First-principles data

Task: estimate the optB88-vdW result for TiFe2O4 (Imma, no. 74).
Answer: a-axis length 5.846 Å, b lattice parameter 6.005 Å and cell parameter along the c axis 8.537 Å

Q: What does HSEsol give for Ti2Yb2O7 (Fd-3m, no. 227)?
A: The calculated Eg^dir is 4.17 eV.

Task: estimate the BEEF-vdW result for InMnNi2 (Fm-3m, no. 225).
Answer: a-axis length 6.113 Å
Experiment gives it a = 6.069 Å (L21, 298 K).

Task: estimate the BLYP result for SnGaKSe4 (I222, no. 23).
Answer: atomic volume 37.6 Å³ per atom

Task: estimate the r2SCAN+rVV10 result for HfGeO4 (I41/a, no. 88).
Answer: atomic volume 10.3 Å³ per atom
In experiments on it, the volume is 10.34 Å³/atom (diffraction).

Q: What does revTPSS give for Th3P4-type La3Te4?
A: The longitudinal sound speed is 3.65 km/s, the S-wave velocity VS is 2.01 km/s and the Debye temp. is 210 K.
Experiment gives La3Te4 (I-43d) a Debye temperature of 205 K (calorimetric, low-temperature heat capacity).

Q: What does HSE06 with spin-orbit coupling give for Tl3AsS4 (Pnma) (on the r2SCAN+rVV10 structure)?
A: The calculated band gap is 2.08 eV.
Experimentally, Tl3AsS4 (Pnma) has a band gap of 1.8 eV.

Task: estimate the HSE06 result for A15 Mo3Ga (Pm-3n).
Answer: formation energy per atom -0.18 eV per atom
Measurements on it find a formation enthalpy of -66.4 kJ/mol (powder, high-temperature direct synthesis calorimetry).